PBEsol predicts that NbLaSn2O6 (space group Fm-3m) has an atomic volume of 15.6 A^3/atom.
PBEsol predicts that PCoO3 (space group P4mm) (P = 5 GPa) has an atomic volume of 9.6 A^3/atom.
SevenNet-l3i5 (machine-learned potential) gives tantalum disilicide (space group I4/mmm) an atomic volume of 14.5 A^3/atom. Measurements on TaSi2 (P6422) find a volume of 14.47 Å³/atom (diffraction).
PET-OMat-S (machine-learned potential) gives low quartz (silica) (+0.75% (0001) biaxial strain) an atomic volume of 13.5 A^3/atom. In the lab, unstrained SiO2 (P3221) shows a volume of 12.56 Å³/atom (diffraction).
PBE predicts that LaZnPO (space group P4/nmm) (-1% biaxial strain in the (100) plane) has an atomic volume of 18.0 A^3/atom.
PBE predicts that Ti2LaKO6 (space group Amm2) (uniaxial strain ε = +2% along [001]) has an atomic volume of 12.5 A^3/atom.
optB86b-vdW predicts that Ga2NP (space group P-6m2) has an atomic volume of 17.2 A^3/atom.
PBE gives Hf3W4Si5 (space group Cm) an atomic volume of 16.8 A^3/atom.
PBEsol predicts that Sn2AgAu (space group Pmma) has an atomic volume of 22.5 A^3/atom.
PBEsol gives Ag2CuSn (space group Pmm2) (+2% uniaxial strain along [010]) an atomic volume of 16.9 A^3/atom.
optB88-vdW gives Nb2TaP3 (space group Amm2) an atomic volume of 16.3 A^3/atom.
PBEsol+D3 predicts that InGaPAs (space group Cm) (-1.5% biaxial strain in the (001) plane) has an atomic volume of 23.6 A^3/atom.